formula; symmetry; system; theory; remark; result; lab value
Cs2SO4; Pnma; -; r²SCAN; -; energy required to separate the solid into free neutral atoms 4.28 eV atom⁻¹; -
tetragonal spinel Mn₃O₄; -; -; PET-OMat, Reuss's bound at 300 K, on a structure that the potential relaxed and DFT didn't; -; K0 116 GPa; bulk modulus 137 GPa (hausmannite, powder, isothermal, K' assumed 4, diamond anvil cell XRD)
β-CdP₂; -; on the r2SCAN structure; r2SCAN with independent particles and HSE06's gap, at long wavelengths; -; "real part of the refractive index 2.91; birefringence 0.0589"; refractive index 3.281 (single crystal, at 632.8 nm, along c, 293 K)
Fe₂CoGa; F4̄3m; -; OFR2; -; "local spin moment on Fe 2.57 μB; local spin moment on Co 1.18 μB"; -
perovskite BaZrS₃; -; -; PBEsol; -; average volume per atom 24.3 A^3/atom; -
Cu; -; -; MS2; -; length of lattice vector a 3.560 Å; a = 3.61 Å (fcc, 298 K)
ferroelectric LiTaO₃; R3c; on the r2SCAN structure; DD-r2SCANH with spin-orbit coupling; -; computed minimum direct band gap 6.12 eV; smallest direct gap 4.9 eV (298 K)
Bi₁₂TiO₂₀; I23; -; rev-vdW-DF2; -; E_form -1.50 eV atom⁻¹; -
WB₄; P6₃/mmc; -; vdW-DF2; -; "length of lattice vector a 2.998 Å; unit-cell edge length c 11.082 Å"; -
CaTa4O11; P6322; on the r2SCAN structure; r2SCAN with independent particles and HSE06's gap; -; high-frequency dielectric constant 4.34; -
NbF₅; C2/m; -; HSEsol; it relaxed far from the starting structure; "length of lattice vector a 10.151 Å; cell length b 14.918 Å; unit-cell edge length c 5.527 Å; beta 94.03 deg"; a = 9.486, b = 14.297, c = 4.989 Å (single crystal, 100 K, single-crystal XRD, on the paper's own axes)
Ba(N₃)₂; P2₁/m; -; PBEsol; -; average volume per atom 15.8 A^3/atom; -
fluorite-type PrH₂; -; -; PBE; -; average volume per atom 14.3 A^3/atom; volume 13.99 Å³/atom (diffraction)
B1 YSb; -; -; RPBE; -; E_form -1.16 eV atom⁻¹; formation enthalpy -53 kcal/mol, or -1.15 eV/atom (NaCl type)
Rb₃Ta₂AsS₁₁; Cc; on the r2SCAN+rVV10 structure; HISS; -; computed minimum direct band gap 3.27 eV; optical gap 2.21 eV (powder, electronic absorption spectroscopy)
α-GeTe; -; -; PBE; -; average volume per atom 28.2 A^3/atom; GeTe (Fm-3m): volume 26.81 Å³/atom (diffraction)